DFT results

Within DFT (r2SCAN), MnCuAl2 (I4/mmm, tetragonal) is found to have a maximum local moment m_max of 3.08 Bohr magnetons, a saturation magnetisation μ_0M_s of 0.00 T, a magnitude of the spin polarization at the Fermi level of 0.00 % and a FM stabilisation energy against the most favourable competing order of -153 meV per magnetic atom.

Cs8Cd8MnIn7F48 (P-1, triclinic) was studied in DFT (r2SCAN) (remark: the magnetic order is undecided), where its maximum local moment m_max equals 3.26 Bohr magnetons, its saturation magnetisation μ_0M_s equals 0.04 T and its FM stabilisation energy against the most favourable competing order equals 0.0 meV per magnetic atom.

Within DFT (r2SCAN), Nd2Co2Ga (Immm, orthorhombic) (remark: 4f moments left out) is found to have a maximum local moment m_max of 1.55 Bohr magnetons, a saturation magnetisation μ_0M_s of 0.28 T, a magnitude of the spin polarization at the Fermi level of 8 % and a FM stabilisation energy against the most favourable competing order of 28 meV per magnetic atom.

Within DFT (r2SCAN), Gd8Lu7GaO24 (P-1, triclinic) (remark: the magnetic order is undecided) is found to have a maximum local moment m_max of 6.85 Bohr magnetons, a saturation magnetisation μ_0M_s of 0.00 T and a FM stabilisation energy against the most favourable competing order of -1 meV per magnetic atom.

Ba3O (Cmme) was studied in DFT (r2SCAN) (remark: the magnetic order is undecided), where its maximum local moment m_max equals 0.13 Bohr magnetons and its saturation magnetisation μ_0M_s equals 0.02 T.

MnFeAl12 (Amm2) was studied in DFT (r2SCAN), where its maximum local moment m_max equals 1.01 Bohr magnetons, its saturation magnetisation μ_0M_s equals 0.00 T and its magnitude of the spin polarization at the Fermi level equals 0.00 %.

Within r2SCAN+U, Li12ZnFe3(HPO4)4(PO4)4 (P-1, triclinic) (remark: the magnetic order is undecided) is found to have a maximum local moment m_max of 3.46 Bohr magnetons, a saturation magnetisation μ_0M_s of 0.08 T and a FM stabilisation energy against the most favourable competing order of 0.0 meV per magnetic atom.

Gd7FeSc8O16 (R-3m, rhombohedral) was studied in DFT (r2SCAN) (remark: the magnetic order is undecided), where its maximum local moment m_max equals 6.87 Bohr magnetons, its saturation magnetisation μ_0M_s equals 0.00 T, its magnitude of the spin polarization at the Fermi level equals 0.00 % and its FM stabilisation energy against the most favourable competing order equals -9 meV per magnetic atom.

Within DFT (r2SCAN), Fe7Au (Im-3m) is found to have a maximum local moment m_max of 2.97 Bohr magnetons, a saturation magnetisation μ_0M_s of 2.27 T, a magnitude of the spin polarization at the Fermi level of 58 % and a FM stabilisation energy against the most favourable competing order of 155 meV per magnetic atom.

Y4CoTe (Pnma, orthorhombic) was studied in r2SCAN+rVV10, where its maximum local moment m_max equals 1.26 Bohr magnetons, its saturation magnetisation μ_0M_s equals 0.00 T, its magnitude of the spin polarization at the Fermi level equals 0.00 % and its FM stabilisation energy against the most favourable competing order equals -44 meV per magnetic atom.

Within DFT (r2SCAN), iron monoaluminide (P4/mmm, tetragonal) is found to have a maximum local moment m_max of 2.26 Bohr magnetons, a saturation magnetisation μ_0M_s of 0.00 T, a magnitude of the spin polarization at the Fermi level of 0.00 % and a FM stabilisation energy against the most favourable competing order of -176 meV per magnetic atom. In experiments on FeAl (Pm-3m), the ordered moment is 0 μB (for Fe).

Within DFT (r2SCAN), triclinic nickel(II) metavanadate is found to have a maximum local moment m_max of 1.58 Bohr magnetons, a saturation magnetisation μ_0M_s of 0.00 T and a FM stabilisation energy against the most favourable competing order of -1 meV per magnetic atom.